Computed values

crystal	space group	system	theory	remark	result	expt.
Nb4InC2P	P-6m2	-	DFT (PBEsol)	-	formation energy -0.7 eV per atom	-
Nb2CSi	P63/mmc	-	HSE06 hybrid DFT	-	elastic constant C33 374.4 GPa; elastic constant C44 209.1 GPa; Poisson's ratio (Hill average) 0.269; longitudinal speed of sound in a polycrystal 7.589 km/s; transverse speed of sound in a polycrystal 4.267 km/s; elastic Debye temperature 590.8 K	-
La2Ni2SiAs	P-6m2	-	HSE06 hybrid DFT	-	formation energy -1.0 eV per atom	-
TiGaAl	P-6m2	lattice parameters set to ScGaAl values	MS1	-	density of states within about 0.2 eV of the Fermi level 0.710 states/eV per atom; mean Fermi velocity 3.573 10⁵ m/s	-
BaMgS2O8	R-3	under biaxial strain of +1.2% in the (10-10) plane	HSE12	-	computed band gap 8.6 eV	-
Cd2HfO4	C2/m	under biaxial strain of +2.25% in the (001) plane	HSE06 hybrid DFT	-	computed band gap 3.1 eV	-
Cd2PbSiPAs3	P1	-	DFT (PBEsol)	-	shear modulus (Hill average) 25.40 GPa; Young's modulus (Hill average) 66.60 GPa; highest zone-centre vibration of the computed cell 428.4 cm⁻¹; Poisson's ratio (Hill average) 0.311; longitudinal speed of sound in a polycrystal 4.003 km/s; transverse speed of sound in a polycrystal 2.096 km/s	-
ZrPd2Al	Fm-3m	lattice parameters set to ZrPd2In values	HSE12	-	computed band gap 0.0 eV	unstrained ZrPd2Al (Heusler, Fm-3m): band gap = 0 eV (a metal, no gap)
orthorhombic Bi2SiO5	Cmc21	under biaxial strain of -0.5% in the (100) plane	DFT (PBEsol)	-	energy relative to the unstrained cell 0.320 meV/atom; mean in-plane stress, positive in tension -0.745 GPa	-
VMoNbS6	Cm	under biaxial strain of -1% in the (001) plane	rVV10	-	lowest optical phonon at the zone centre (negative if imaginary) 116.1 cm⁻¹	-
Ca3NF3	Pm-3m	-	PET-MAD-S 1.6 (machine-learned potential)	-	bulk modulus 82 GPa	-
ordered GaAs0.25Sb0.75	P3m1	-	r2SCAN meta-GGA	-	density of states within about 0.2 eV of the Fermi level 0.026 states/eV per atom	-
NbRhPb	F-43m	-	LMBJ	-	mean electron effective mass 0.21 electron masses	-
Ba2CaB2Se4O2	P-1	-	DD-RSH-CAM	-	computed smallest direct gap 4.339 eV	-
BaBiBS4	C2/m	-	DFT (PBEsol)	-	formation energy -1.0 eV per atom	-
Ba2SrS3	Immm	-	SOGGA11	doubtful	mean electron effective mass 0.48 electron masses	-
Fe2CoPtNi2	P4mm	(110) biaxial strain, ε∥ = -2.4%, ε⊥ = 0	r2SCAN+rVV10	-	density of states within about 0.2 eV of the Fermi level 0.782 states/eV per atom; spin polarisation near the Fermi level -62.89 %; largest spin moment on one atom 2.974 μB; energy relative to the unstrained cell 20.37 meV/atom; mean in-plane stress, positive in tension -12.35 GPa	-
RbCsCd2As2	P-3m1	lattice parameters set to RbCsZn2As2 values	SevenNet-l3i5 (machine-learned potential)	-	lowest optical phonon at the zone centre (negative if imaginary) -34.41 cm⁻¹	-
ordered AlP0.75As0.25	P-4m2	-	GFN1-xTB (tight binding)	without LO-TO splitting	highest zone-center phonon frequency 420 cm⁻¹	-
Mg4NiCu	I422	-	r2SCAN meta-GGA	doubtful	density of states within about 0.2 eV of the Fermi level 0.486 states/eV per atom	-
NbRu3	Pm-3m	on the lattice of NbNi3	MACE-MPA-0 (machine-learned potential)	-	lowest optical phonon at the zone centre (negative if imaginary) 186.6 cm⁻¹	-
ZrPdSn	F-43m	-	DFT-LDA	-	volume 20 Å³ per atom	volume = 21.05 Å³/atom (diffraction)
TiGeO4	I-4m2	-	PET-OMAD-S (machine-learned potential)	-	bulk modulus 189 GPa	-
LaGaAl	P63/mmc	-	HSE06 hybrid DFT	-	lowest optical phonon at the zone centre (negative if imaginary) 59.22 cm⁻¹	-